DFT results

## LiCuAl2Se4 (Pc)
DFT-r2SCAN results
electronic contribution to the dielectric constant from r2SCAN: 5.65

## CsNi2Se2 (I4/mmm, no. 139), double counting: fixed, kelvin: 600
PBEsol+DMFT at 600 K with a fixed double counting, paramagnetic results
gap in the paramagnetic DMFT spectral function: 0.0 eV
correlation-induced mass enhancement calculated with DMFT: 1.9
Sommerfeld coefficient γ per formula unit from DMFT: 33.4 mJ/(mol K²)
largest PM-state long-lived site magnetic moment along one axis calculated with DMFT: 0.4 μ_B
largest instantaneous local magnetic moment along one axis from DMFT: 1.07 μ_B
experiment: CsNi2Se2 (I4/mmm): band gap = 0 eV (metallic, no gap)

## YZrTaO6 (C2/c, no. 15)
DFT-r2SCAN results
formation energy from the elements: -3.52 eV atom⁻¹

## Mn(AsF6)F2 (C2/m, no. 12)
r2SCAN+U results
formation energy from the elements: -2.40 eV atom⁻¹

## Co2(AsO4)F (I41/amd, no. 141)
r2SCAN+U+rVV10 results
maximum on-site magnetic moment: 2.62 μ_B
magnetic polarization J: 0.00 T
energy by which FM order is favored over the best competing order: -11 meV per magnetic atom

## tetragonal TlInSe2 (I4/mcm, no. 140)
r2SCAN+rVV10 results
average volume per atom: 27.9 Å3/atom
experiment: volume = 27.90 Å³/atom (diffraction)

## CsNiBr3 (Pm-3m, no. 221)
r2SCAN+rVV10 results
average volume per atom: 27.5 Å3/atom
experiment: CsNiBr3 (P63/mmc): volume = 29.66 Å³/atom (100 K, diffraction)

## W2B (I4/mcm, no. 140)
DFT-PBE results
G-modulus: 155 GPa
elastic modulus (E): 403 GPa